Simulation summary

compound & space group & case & observed & functional & remark & result \\
\hline
ScTaAu8 & P4/m & - & - & PBEsol & - & density of states within about 0.4 eV of the Fermi energy 0.382 states/eV per atom; Voigt–Reuss–Hill shear modulus 50.70 GPa; polycrystalline Young's modulus (Hill) 138.8 GPa; maximum zone-centre phonon frequency ω_max of the modelled cell 228.5 cm-1; Hill-averaged Poisson ratio 0.368; speed of sound (longitudinal, polycrystalline) 3.721 km s⁻¹ \\
ordered K₀.₂Na₀.₈Br & R3̄m & - & - & PBEsol & - & static dielectric constant κ 6.4 \\
Nb6RhNi & Pm-3 & - & - & r2SCAN & - & volume 16.7 Å^3/atom \\
Hf₂Zr₃TiN₆ & P6̄2m & - & - & r2SCAN & - & density of states within about 0.4 eV of the Fermi energy 0.295 states/eV per atom \\
Lu₃ScIn₄ & I4/mmm & - & - & HSE06 & - & formation energy per atom -0.48 eV/atom \\
SiC & P3m1 & under biaxial strain of -1.5% in the (112̄0) plane & unstrained SiC (3-layer polytype, F-43m): highest zone-centre phonon = 795 cm⁻¹ (Raman) & PET-OMAD-S (machine-learned potential) & without LO-TO splitting & top zone-centre optical mode 941 cm-1 \\
CdGa4Bi4Te & R3m & - & - & LDA & doubtful: it includes the strain energy of another functional's geometry & formation energy per atom -0.01 eV/atom \\
ordered Sc₂In₀.₅Al₀.₅ & P6̄m2 & - & - & HSE06 & - & bulk elastic modulus 73 GPa \\
Ba₂Mn₄PbGe₃ & Amm2 & - & - & r2SCAN & doubtful: it relaxed to a cell whose proportions differ from the given one's by over 8% & volume 24.6 Å^3/atom \\
Mg2Zn2S3Te & Amm2 & -3.6% uniaxial strain along [010] & - & r2SCAN & - & maximum first-shell bond length around zinc 2.568 angstrom; average lateral strain 1.101 % \\
Ta₃RuVN₅ & P3m1 & - & - & MACE-MPA-0 (machine-learned potential) & - & formation energy per atom -0.69 eV/atom \\
ZrPdIn & Cmcm & - & - & MACE-MPA-0 (machine-learned potential) & - & bulk elastic modulus 96 GPa \\
MgZrIrIn & F4̄3m & - & - & PBEsol & - & bulk elastic modulus 142 GPa \\
Rb₂In₂PbSn & P4mm & +3.6% [001]/[110] shear strain & - & r2SCAN & without LO-TO splitting & top zone-centre optical mode 137 cm-1 \\
Ga2Al2PN3 & P3m1 & - & - & PET-MAD-S 1.6 (machine-learned potential) & without LO-TO splitting & top zone-centre optical mode 747 cm-1 \\
LiIrS₂ & P3̄m1 & - & - & LDA (VWN) & - & direction-averaged hole mass m_h (harmonic mean) 0.749 m_0 \\
VMo₂N₃ & R32 & - & - & MS-PBEl & - & calculated energy gap 0.00 eV \\
Cu₃S & Cmcm & - & - & vdW-DF-cx & doubtful: it includes the strain energy of another functional's geometry & formation energy per atom 0.03 eV/atom \\
antiperovskite Co₄N & - & under biaxial strain of +3% in the (111) plane & - & AM05 & - & total magnetic moment per atom 1.25 μ_B/atom \\
Li₂CrO₂ & P3̄m1 & - & - & HSE06 & not the ground state & lowest zone-center optical phonon frequency (negative if imaginary) -129.9 cm-1 \\
Y₂SSe₂ & Immm & - & - & PET-MAD-S 1.6+D3(BJ) (machine-learned potential) & - & formation energy per atom -2.29 eV/atom \\
ZrNbAl₄ & F4̄3m & - & - & optB86b-vdW & - & density of states within about 0.2 eV of the Fermi energy 0.385 states/eV per atom; Voigt–Reuss–Hill shear modulus 93.33 GPa; polycrystalline Young's modulus (Hill) 225.9 GPa; C11 262.3 GPa; C12 63.73 GPa; C44 89.57 GPa \\
HfZr2SiC4 & P3m1 & +0.75% biaxial strain in the (11-20) plane & - & SevenNet-l3i5+D3(BJ) (machine-learned potential) & - & strain energy per atom 1.119 meV per atom; average in-plane stress (tensile positive) 1.641 GPa \\
SbO₂At & Cmcm & under biaxial strain of -1% in the (001) plane & - & optB88-vdW & doubtful: it relaxed to a cell whose proportions differ from the given one's by over 8% & volume 23.4 Å^3/atom \\
CaBiSbF₈ & Cm & - & - & r²SCAN+D3(BJ) & - & volume 14.9 Å^3/atom \\
Cd₃BeS₂Te₂ & P3m1 & P = 6 GPa & - & PBEsol & without LO-TO splitting & top zone-centre optical mode 609 cm-1 \\
Cs2MgZnAg2Se4 & C222 & - & - & PET-OMAD-S+D3(BJ) (machine-learned potential) & - & maximum zone-centre phonon frequency ω_max of the modelled cell 316.4 cm-1 \\
Ir₂Si & P6̄2m & - & - & HISS & - & calculated energy gap 0.00 eV \\
Cd2Zn3SeTe4 & R3m & - & - & Stillinger-Weber (force field) & - & bulk elastic modulus 50 GPa \\
Ti₄N & Cmmm & - & - & PBEsol & without LO-TO splitting & top zone-centre optical mode 612 cm-1 \\
HfTiRu2 & Fm-3m & +1.2% biaxial strain in the (001) plane & - & mBEEF & - & density of states within about 0.2 eV of the Fermi energy 0.200 states/eV per atom; strain energy per atom 5.427 meV per atom; average in-plane stress (tensile positive) 5.489 GPa \\
YWO₄ & Cmmm & - & - & PBEsol & - & density of states within about 0.2 eV of the Fermi energy 0.424 states/eV per atom; Voigt–Reuss–Hill shear modulus 71.74 GPa; polycrystalline Young's modulus (Hill) 191.5 GPa; Hill-averaged Poisson ratio 0.335; speed of sound (longitudinal, polycrystalline) 6.307 km s⁻¹; polycrystalline transverse sound velocity 3.144 km s⁻¹ \\